## trigonal In₃NAsSb (P3m1), uniaxial [11̄00] strain of -0.5%
HSE06 results
DOS near EF (about ±0.2 eV): 0.136 states/eV per atom

## tetragonal Ba₂Ca₂P₂O (I4/mmm)
AM05 results
average volume per atom: 25.1 Å³/atom

## cubic NbRhCu₄ (F4̄3m)
PBEsol results
remark: doubtful: the average over energy may be far from the value at the Fermi level itself, and can even change the other way
DOS near EF (about ±0.2 eV): 0.322 states/eV per atom

## orthorhombic Zr₄RhCu (Cmmm)
MACE-MPA-0 (machine-learned potential) results
remark: without LO-TO splitting
highest Γ-point phonon frequency: 197 cm⁻¹

## Hf2ZrS4Se2 (P3m1)
r2SCAN+D3(BJ) results
unit cell dimension a: 3.682 Å
c-axis length: 17.95 Å
theoretical density: 5.788 g/cm^3
average nearest-neighbor distance: 2.576 Å

## tetragonal SrSc₂In₃ (P4/mmm), in the unit cell of CaSc₂In₃
HISS results
DOS near EF (about ±0.2 eV): 0.440 states/eV per atom

## rhombohedral TaW₃Mo₃Al (R3)
r2SCAN results
average volume per atom: 16.0 Å³/atom

## cubic perovskite YAlO3 (Pm-3m)
PBEsol results
average volume per atom: 9.9 Å³/atom
experiment: YAlO3 (P63/mmc): volume 12.34 Å³/atom (diffraction)

## CaMg2Sb2 (P-3m1), +3% biaxial strain in the (0001) plane, other dimensions held
PBEsol results
average nearest-neighbor distance: 2.987 Å
shortest Sb–neighbor distance in the first coordination shell: 2.908 Å
longest Sb–X distance (X = first-shell neighbor): 3.303 Å

## monoclinic Ba₂LaAsO₆ (C2/m)
r2SCAN results
min. optical phonon freq. at Γ (imag. as negative): 67.54 cm⁻¹
direction-averaged optical dielectric constant: 4.194
mean long-wavelength refractive index: 2.048

## cubic Sc₃InN₄ (Pm3̄m), pressurized to 5 GPa
HSE06 results
calculated VBM–CBM gap: 1.39 eV

## W2MoS5Se (Cm)
LDA results
reciprocal of the direction-averaged inverse hole effective mass: 0.712 m0

## rhombohedral LaAlO3 (R-3c)
PBEsol results
ω_max(Γ) of the simulation cell: 752.1 cm⁻¹

## hexagonal CoSe (P6₃/mmc)
PBEsol results
average volume per atom: 13.9 Å³/atom
experiment: volume 15.12 Å³/atom (diffraction)

## tetragonal CuAgGaBO₄ (I4̄)
MS1 results
DOS near EF (about ±0.2 eV): 0.519 states/eV per atom

## trigonal Ga₂PAs (P3m1)
HSE06 results
min. optical phonon freq. at Γ (imag. as negative): 43.53 cm⁻¹